Calculated properties

chalcopyrite CdSnAs2 in I-42d by PET-OMat-S (machine-learned potential) -> energy of formation -0.12 eV per atom [expt.: formation enthalpy = -60.7 kJ/mol]
LiPdCrF6 in P-31c by PBE+U -> lattice constant a 5.168 Å, lattice constant c 9.346 Å
Cu₂NF in P4̄m2, +2.4% uniaxial strain parallel to [110] by SevenNet-0 (machine-learned potential) -> energy relative to the unstrained cell -0.059 meV/atom, uniaxial stress, positive in tension -0.088 GPa
LaNi₂BO₆ in R32 by GGA-PBE -> calculated band gap 0.00 eV
cesium aluminate in Fd3̄m by r²SCAN -> volume 16.9 Å³ per atom [expt.: volume = 16.60 Å³/atom (diffraction)]
tetragonal Ba-122 by WC -> density of states within about 0.2 eV of the Fermi level 0.678 states/eV per atom
cubic lead zirconium oxide in Pm3̄m by r²SCAN -> energy of formation -2.73 eV per atom
Si₅CGe₄ in Imm2, +1% equibiaxial strain in (001) by GGA-PBEsol (remark: without LO-TO splitting) -> top optical phonon 720 cm⁻¹
WMo2ReSe8 in Pmm2, +1% biaxial strain in the (010) plane by PBE+D3(BJ) -> lattice constant a 3.284 Å, lattice constant b 12.68 Å, lattice constant c 5.728 Å, density 8.310 g/cm³, mean distance to the nearest neighbour 2.523 Å, shortest distance from W to its first shell of neighbours 2.533 Å
rock-salt lithium chloride in Fm3̄m, +2% equibiaxial strain in (001) by r²SCAN+D3(BJ) (remark: doubtful) -> lowest optical phonon at the zone centre (negative if imaginary) 156.8 cm⁻¹
Zr₂NS in P4/mmm by SevenNet-0 (machine-learned potential) -> elastic constant C44 31.44 GPa, Poisson's ratio (Hill average) 0.377, longitudinal speed of sound in a polycrystal 6.379 km/s, transverse speed of sound in a polycrystal 2.839 km/s, elastic Debye temperature 387.8 K
2H-gallium antimonide by r²SCAN -> calculated band gap 0.46 eV [expt.: GaSb (P63mc): band gap = 0.84 eV (nanostructure, monochromated valence EELS onset)]
B20 cobalt monosilicide in P2₁3, +1.2% equibiaxial strain in (001) by GFN1-xTB (tight binding) (remark: without LO-TO splitting) -> top optical phonon 405 cm⁻¹ [expt.: unstrained CoSi (B20 cubic, P213): highest zone-centre phonon = 423.4 cm⁻¹ (single crystal, 40 K, inelastic neutron scattering)]
Ti₃HfCP₃ in R3m by revPBE -> volume 14.9 Å³ per atom
intermetallic SrMg₂Al in P4/mmm, at the lattice parameters of SrMg₂Tl by GGA-PBEsol -> density of states within about 0.2 eV of the Fermi level 0.568 states/eV per atom, mean Fermi velocity 6.361 10⁵ m/s
intermetallic NaAg₂ in Fd3̄m, pressurized to 2.5 GPa by GGA-PBE -> Poisson's ratio (Hill average) 0.303, longitudinal speed of sound in a polycrystal 3.866 km/s, transverse speed of sound in a polycrystal 2.055 km/s, elastic Debye temperature 249.8 K [expt.: NaAg2 (Fd-3m) at ambient pressure: Debye temperature = 233 K (polycrystal, calorimetric, low-temperature heat capacity)]
aluminum trichloride in C2/m, -1.5% equibiaxial strain in (001) by PET-MAD-S 1.6+D3(BJ) (machine-learned potential) -> volume 21.5 Å³ per atom [expt.: unstrained AlCl3 (C2/m): volume = 22.09 Å³/atom (diffraction)]
scandium indium gallium oxide (Sc₂InGaO₆) in R3, +1.5% equibiaxial strain in (0001) by HSE -> calculated smallest direct gap 4.752 eV
PbSiC2 in P3m1, P3m1 order with 12% unlike pairs by PET-OMat-S (machine-learned potential) -> volume 14.5 Å³ per atom
CdZnSSe in P3m1 by r²SCAN -> volume 24.0 Å³ per atom
intermetallic VSn₂ in Fddd, +0.8% uniaxial strain parallel to [010] by GGA-PBEsol -> longest distance from Sn to its first shell of neighbours 3.511 Å, mean transverse strain -0.217 %
manganese disulfide in Pa3̄, at the lattice parameters of MnSe₂ by r²SCAN -> net moment 1.02 μB per atom
B2 cesium chloride, under biaxial strain of +1.5% in the (001) plane, other dimensions fixed by GGA-PBE -> mean electronic relative permittivity 2.695, long-wavelength refractive index (mean over directions) 1.642, birefringence (extraordinary less ordinary index) -0.002 [expt.: unstrained CsCl (Pm-3m): electronic permittivity = 2.67, refractive index = 1.64 (at 589.3 nm)]
PdSe2O5 in C2/c, -3% biaxial strain in the (010) plane by LDA -> calculated band gap 0.63 eV